orthorhombic Ga<sub>2</sub>TaV (space group Amm2, orthorhombic) / r2SCAN / cell volume per atom 15 Å3/atom
cubic BiIrZr (space group F-43m, cubic) / PBEsol / cell volume per atom 22 Å3/atom
monoclinic Ba<sub>2</sub>CCl<sub>2</sub>N<sub>2</sub> (space group C2/m, monoclinic) / PET-OMAD-S (machine-learned potential) / cell volume per atom 24 Å3/atom
Nb6SbAl (space group Pm-3) / PBEsol / cell volume per atom 18 Å3/atom
monoclinic HgNO<sub>2</sub> (space group P2<sub>1</sub>/c, monoclinic), at 6 GPa / HSE06+D3(BJ) / cell volume per atom 13 Å3/atom
hexagonal GeNi<sub>2</sub>Sc<sub>2</sub>Si (space group P-6m2, hexagonal) / PBEsol / cell volume per atom 15 Å3/atom
orthorhombic MoPt<sub>2</sub> (space group Immm, orthorhombic), -1.6% biaxial strain in the (100) plane / r2SCAN / cell volume per atom 15 Å3/atom [experimental value: unstrained MoPt2 (Immm): volume 14.77 Å³/atom (diffraction)]
rhombohedral Br<sub>6</sub>In<sub>2</sub>NaY (space group R3, rhombohedral) / LDA / cell volume per atom 31 Å3/atom